First-principles data

Crystal  Space group  Case  observed  Method  Remark  Result
Cu₃Ag₆In₂ intermetallic  C2/m  fixed Au₃Ag₆In₂ cell  -  r²SCAN  -  average nearest-neighbour interatomic distance 2.837 Å; Cu-site bond length averaged over the 12 nearest neighbours 2.939 Å
cesium scandium iodide (Cs₂ScI₅)  P4/mmm  -0.75% uniaxial deformation along [001]  -  r²SCAN  doubtful  directionally averaged hole effective mass (harmonic mean) 0.923 mₑ
PuTe  Pm-3m  -  PuTe (Fm-3m): volume 29.09 Å³/atom (diffraction)  PBEsol  -  average volume per atom 26 Å³ per atom
Li2MnTeO6  R3  spins parallel  -  HSE06  -  magnetic moment per atom 0.3 Bohr magnetons per atom
Zr₇In intermetallic  Cmmm  pressure: 3 GPa  -  r²SCAN  -  density of states within about 0.2 eV of the Fermi energy 1.109 states/eV per atom
barium silver bismuth sulfide (BaAgBiS₃)  P2₁/m  -  -  LDA  -  computed Eg 1.0 eV
PdAuIn intermetallic  I4mm  -  -  PET-OMAD-S (machine-learned potential)  without LO-TO splitting  top zone-centre optical mode 149 cm⁻¹
BaSr2AlO4F  I4/mcm  -2.4% biaxial strain in the (110) plane, other dimensions held  -  DD-PBE0  -  computed minimum vertical band gap 7.515 eV
vanadium rhenium sulfide (V₂ReS₆)  Cm  -0.75% uniaxial deformation along [010]  -  HSE06+D3(BJ)  -  computed Eg 0.0 eV
ordered CdSe₀.₅Te₀.₅  Pmn2₁  -  -  PET-MAD-S 1.6+D3(BJ) (machine-learned potential)  -  GH 13.49 GPa; E_VRH 36.70 GPa; polycrystalline Poisson's ratio ν (Hill average) 0.360; longitudinal acoustic velocity (polycrystalline average) 3.283 km s⁻¹; speed of sound (shear waves, polycrystal) 1.537 km s⁻¹; Debye temperature (elastic) 163.4 K
C22H15I2O6P  P1  -  -  rVV10  -  heat of formation -0.3 eV per atom
Pt₃Ag₅ intermetallic  Cmmm  -  -  PBEsol  -  average volume per atom 16 Å³ per atom
strontium nickel iodide (Sr₂NiI)  P2₁/m  fixed Sr₂PtI cell  -  PBEsol  -  average nearest-neighbour interatomic distance 2.960 Å; Ni-site bond length averaged over the 9 nearest neighbours 3.017 Å
Zr₂CrAg intermetallic  P4/mmm  -  -  HSE06  -  computed Eg 0.0 eV
Se  R-3m  -  Se (P21/c): volume 30.28 Å³/atom (diffraction)  r2SCAN+D3(BJ)  -  average volume per atom 26 Å³ per atom
Mn6CAs2  P-31m  at 10 GPa  -  vdW-DF-cx  -  density of states within about 0.2 eV of the Fermi energy 1.246 states/eV per atom; highest spin magnetic moment among all atomic sites 0.000 Bohr magnetons